Mo6Co7 (space group R-3m) by DFT-r2SCAN (remark: the magnetic order is undecided) -> magnetic moment 0.9 μB per atom
(100) tetragonal Ca4As2S surface (space group #122) by DFT-r2SCAN -> surface energy 0.7 J/m²
(100) orthorhombic Au3Hf surface (space group #59) by r²SCAN+rVV10 -> work function 4.9 eV
trigonal InBiSe3 (space group #164), spin polarization neglected by rev-vdW-DF2 -> formation energy -0.4 eV per atom
TbNiGe2 (space group Cmcm), (001) surface, no spin by DFT-r2SCAN -> surface energy 1.1 J/m²
(100) monoclinic SnSe2 surface (space group #14) by r²SCAN+rVV10 -> ionization energy 6.2 eV
InGeSb (space group P-3m1) by r²SCAN+rVV10 -> magnetic moment 0.0 μB per atom
tetragonal InKTe2 (space group #140) by r²SCAN+rVV10 -> volume 34 Å³ per atom; vs observed: volume 33.53 Å³/atom (diffraction)